DFT results

According to SOGGA, tetragonal NbMoCo$_6$ (P4/mmm) has a theoretical energy gap of 0.0 eV.

According to B3LYP, orthorhombic Cu$_2$SiS$_3$ (Cmc2$_1$) (+2% uniaxial strain along [100], other dimensions held) has a theoretical E$_g$ (direct) of 2.882 eV, a strain energy of 2.523 meV per atom and an axial stress under uniaxial loading (tensile positive) of 2.092 GPa. When unstrained Cu2SiS3 (Cc) is measured, the band gap is 2.56 eV (powder).